First-principles data

Crystal, Symmetry, Functional, Volume [Å³/atom], measured
Zr2Ir3Pt3, Pmmm, r²SCAN, 15.8, -
C16H14Cl2Mo2N6O5, P-1, r²SCAN+rVV10, 11.6, "volume = 11.96 Å³/atom (180 K, diffraction)"
TiCoPdZn, P4mm, r²SCAN, 13.7, -
Ti2Zn, Cmcm, r²SCAN, 16.1, -
Li3NiOF3, P4/mmm, r²SCAN+U, 8.4, -
Y4IrSe3, Cmmm, r²SCAN, 24.6, -
Cs4US4, I-42m, r²SCAN+rVV10, 39.6, -
hexagonal MnTe, -, r²SCAN+rVV10, 24.0, volume = 24.89 Å³/atom (diffraction)
C6H14O5, P21, r²SCAN+rVV10, 7.5, "volume = 7.96 Å³/atom (150 K, diffraction)"
YAg2Ga, P63/mmc, r²SCAN, 20.3, -
Y2VMoSi2C, Cm, r²SCAN, 17.2, -
Zr4Cu, I4/m, r²SCAN, 20.8, -
CaFeSiO5, C2/c, r²SCAN+U, 11.1, -
La3CeO6, R-3, r²SCAN+U, 18.3, -
BaPd6Sn4, P-6m2, r²SCAN, 20.1, -
BaGe(BO3)2, R-3, r²SCAN, 11.7, -
C17H13F5N2O2, P-1, r²SCAN+rVV10, 9.3, -
BaIrZn2, Cmcm, r²SCAN, 23.0, -
Co2VSe4, C2/m, r²SCAN, 17.6, -
YTaGe, I4/mmm, r²SCAN, 21.1, -
BaPdScTe3, P21/m, r²SCAN+rVV10, 30.4, -
TiFe4Al8, I4/mmm, r²SCAN, 13.8, -
La2PtO4, I4/mmm, r²SCAN, 15.0, -
Fr3NaCd2F9, P-3m1, r²SCAN, 18.4, -
YbIrF7, P21, r²SCAN, 13.9, -
CuZn7, P-6m2, r²SCAN, 13.6, -
SrCu2Zn2, C2/c, r²SCAN, 19.5, -
ZrCrB4, Cmmm, r²SCAN, 9.1, -
CH3ON5, Cc, r²SCAN+rVV10, 9.3, -
Sr2Rh4AuSn3, P-4m2, r²SCAN, 21.8, -
NaGe6As6, C2/m, r²SCAN, 24.1, -
CaLa2Pt2, P4/mbm, r²SCAN, 26.6, -